With PBE+D3(BJ), we obtain for Al3PAsSb (space group Cm) a calculated band gap of 0.90 eV.

With HSE06@PBE, we obtain for hexagonal ZnTe (space group P63mc) a calculated band gap of 2.25 eV. In the lab, ZnTe (P63mc) shows a band gap of 2.3 eV (nanostructure, micro-photoluminescence of single nanowires at room temperature).

Calculations on MgAg2GeTe4 (space group I-4) (-0.8% biaxial strain in the (001) plane) with HSE06@PBE (remark: doubtful: the step to a band edge, which was taken from another method's bands, may not hold here) yield a calculated band gap of 1.00 eV.

With PBE0@PBE, we obtain for RbPbI2Br (space group P4/mmm) (at 1 GPa) a calculated band gap of 2.53 eV.

Calculations on AlN with mBJ yield a calculated band gap of 5.35 eV. In the lab, it shows a band gap of 6.2 eV (wurtzite, 298 K).

Calculations on CoPdSi4 (space group P4/mmm) with PBEsol yield a calculated band gap of 0.00 eV.

Calculations on HfZrTi2N4 (space group Pmmm) (-1.2% biaxial strain in the (100) plane) with PBEsol yield a calculated band gap of 0.00 eV.

With PW91, we obtain for Mg2STe (space group P3m1) a calculated band gap of 1.57 eV.